Computed values

KICl2 (space group C2/c) / HSE06 / calculated widest DOS gap near the Fermi level EF 3.412 eV / calculated E_LUMO − E_HOMO 3.412 eV
BaAuGa2, (001) film, about 14 Å thick (on the ordered crystal's own axes), with Cd for the outermost Ga / PBEsol / N(E) within ~0.2 eV of EF 0.578 states/eV per atom
Fr2ZnTe2 (space group C2/c), neutral Zn vacancy, 30-atom cell / HSE06 / calculated widest DOS gap near the Fermi level EF 1.503 eV / calculated E_LUMO − E_HOMO 0.702 eV / net spin magnetization integrated over the cell 2 μB / highest spin magnetic moment among all atomic sites 0.270 μB
(112̄0) Cu₆Pt surface (space group R3̄), film 10.2 angstroms in thickness / PBEsol / N(E) within ~0.2 eV of EF 0.376 states/eV per atom
(100) AlCoGe surface (space group P4/nmm), film 11.7 angstroms in thickness / PET-OMat-S (machine-learned potential) / γ_surf 1.30 J/m²
InIrY₂ (space group P4/mmm) / BEEF-vdW / Fermi velocity averaged over the Fermi surface 4.748 10⁵ m/s
LaY5As6 (space group C2/m), (010) surface, 18.5 Å film / HSE06 / calculated E_gap 0.00 eV
BeH₂ (beryllium hydride) (space group I4̄2d), (110) facet, film 11.1 angstroms in thickness / LDA / IP 7.40 eV
In2Ga3AlP4Sb2 (space group Cm) / r2SCAN+D4 (remark: doubtful: it includes the strain energy of another functional's geometry) / alloy formation enthalpy from the Cm parent compounds In₅AlP₄Sb₂ and Ga₅AlP₄Sb₂ 12.90 meV per atom
Ti₄HfC₂N₃ (space group R3m), V_C⁰ center (next to 6 Ti), 40-atom supercell, elemental reference states / r²SCAN / defect formation enthalpy ΔHf 1.37 eV
InBi₂SbSTe₅ (space group Pm) / mBEEF / mh* (harmonic average over directions) 0.250 m₀
(101̄0) ZrSc₂O surface (space group P6₃/mmc), film 13.6 angstroms in thickness / HSE06 / work function Φ 2.78 eV
(010) AlCuNi surface (space group Cmcm), film 17.6 angstroms in thickness / LDA / N(E) within ~0.2 eV of EF 0.422 states/eV per atom
Al₂In₃N₃P₂ (space group Cm) / PET-MAD-S 1.6 (machine-learned potential) / V/N 16.7 Å3/atom
Ga₇P₂As₃Sb₂ (space group R3m) / PBEsol / modulus of rigidity (Hill average) 38.08 GPa / Young's modulus (Voigt–Reuss–Hill average) 95.69 GPa / c11 120.1 GPa / c12 42.30 GPa / c13 32.25 GPa
MgCu2GeSe4 (space group I-42m) / HSE06 / lattice constant a 5.741 Å / lattice parameter c 11.12 Å / ρ_calc 4.894 g/cm3 / mean nearest-neighbour distance 2.424 Å / minimum interatomic distance 2.385 Å
Hf6PtIn2 (space group P-62m), neutral B interstitial, 27-atom cell, from the pure elements / SevenNet-0 (machine-learned potential) / defect formation enthalpy ΔHf 0.00 eV
AlPdIrZr (space group F4̄3m), Zr_Pd⁰ center, 32 atoms per supercell / vdW-DF-C09 / N(E) within ~0.4 eV of EF 0.607 states/eV per atom
Ca₂Sr₂Si₃GeN₄ (space group Pm) / PBEsol / V/N 16.0 Å3/atom
CdCoC2O6 (space group R-3), neutral C-on-Cd antisite, 40-atom cell, from the pure elements / HSE06 / defect formation enthalpy ΔHf 7.26 eV
MnCaSb₂ (space group P4/nmm) / TM (remark: not the ground state) / N(E) within ~0.2 eV of EF 0.564 states/eV per atom / degree of spin polarisation around EF -2.11 % / highest spin magnetic moment among all atomic sites 3.355 μB
Al₃Cu₂Y (space group P6/mmm), Hg_Al center, 1 out of 18 / r2SCAN+SOC (remark: doubtful: it includes the strain energy of another functional's geometry) / ΔE_sub 0.35 eV
SnGe₁₂Si₃ (space group P3m1), V_Si⁰ center (site 3 of 3), 64 atoms per supercell / GFN1-xTB (tight binding) / calculated E_LUMO − E_HOMO 0.000 eV
Mg5Y, (101) film, about 13 Å thick ({301} on the underlying tetragonal axes), with Ca for the outermost Mg / PBEsol / work function Φ 2.94 eV
(010) CuNi₃ surface (space group C2/m), film 6.2 angstroms in thickness / PET-OMat-S (machine-learned potential) / γ_surf 2.28 J/m²
ScRh2Ni (space group P4/mmm), Pt substituting for Ni, 1 in 8 / optB88-vdW (remark: doubtful: it includes the strain energy of another functional's geometry) / ΔE_sub -0.86 eV
AlGa₃P₄ (space group P1̄), Pᵢ⁰ center, 32 atoms per supercell / LDA (remark: doubtful) / net spin magnetization integrated over the cell 0.000 μB / highest spin magnetic moment among all atomic sites 0.000 μB
SnPdY (space group P31m), V_Sn⁰ center, 27-atom supercell, elemental reference states / optB88-vdW (remark: doubtful: it includes the strain energy of another functional's geometry) / defect formation enthalpy ΔHf 2.30 eV
wolframite indium niobate / MACE-MPA-0 (machine-learned potential) / V/N 12.6 Å3/atom; vs experimental value: volume = 11.96 Å³/atom (diffraction)
WGe2 (space group I4/mmm), Pb substituting for W, 20% Pb / rev-vdW-DF2 / N(E) within ~0.4 eV of EF 0.403 states/eV per atom
CoTa₄Zr (space group P4/mmm) / HSE06 / calculated E_gap 0.00 eV
(112̄0) WTaN₂ surface (space group P3m1), film 4.5 angstroms in thickness / MACE-MPA-0 (machine-learned potential) (remark: doubtful: the cells may differ in a second way, such as a distortion that only some of them made, so their differences needn't come from the stated change) / γ_surf 1.31 J/m²